Within HSE06+D3, ilmenite CoTiO3 (remark: D3 may have made this false) is found to have an a of 5.027 angstrom and a c-axis lattice parameter of 13.757 angstrom. When it is measured, a = 5.065, c = 13.92 Å (diffraction).

Within vdW-DF-cx, h-LuMnO3 [P63cm] is found to have an E_f of -2.8 eV per atom.

α-P4S3 [Pnma] was studied in vdW-DF3-opt2, where its E_f equals -0.1 eV per atom. Experiment gives it a formation enthalpy of -155 kJ/mol (298 K, relative to red phosphorus).

cubic Cr [Im-3m] was studied in B3LYP, where its a equals 3.057 angstrom. Experimentally, it has a = 2.88 Å.

trigonal Rb2ZrF6 [P-3m1] was studied in DFT (r2SCAN) (remark: the highest polar mode's), where its TO phonon wavenumber at the Brillouin zone centre equals 499 cm-1.

tetragonal Zr2Co [I4/mcm] was studied in PBE+D3, where its volume equals 18 Å³/atom. Experiment gives it a volume of 18.62 Å³/atom (diffraction).

double perovskite La2MgTiO6 (on the r2SCAN structure) was studied in B3LYP, where its calculated band gap equals 5.2 eV.

pyrite-type SiP2 [Pa-3] was studied in HSEsol, where its volume equals 15 Å³/atom. Experiment gives it a volume of 15.36 Å³/atom (diffraction).

hexagonal BaMnO3 [P63mc] was studied in B3LYP, where its E_f equals -2.5 eV per atom.

olivine LiFePO4 was studied in rVV10, where its a equals 10.368 angstrom, its lattice parameter b equals 6.036 angstrom and its c-axis lattice parameter equals 4.719 angstrom. Measurements on it find a = 10.322, b = 6.003, c = 4.686 Å (olivine, Pnma setting, powder XRD refinement, on the paper's own axes).

pyrite-type OsS2 [Pa-3] was studied in revPBE+D3, where its volume equals 15 Å³/atom. When OsS2 (Pa-3) is measured, the volume is 14.79 Å³/atom (diffraction).

Within r2SCAN+D3, trigonal (NH4)6Sb4(SO4)3F12 [P3] is found to have an electronic contribution to the dielectric constant of 2.55.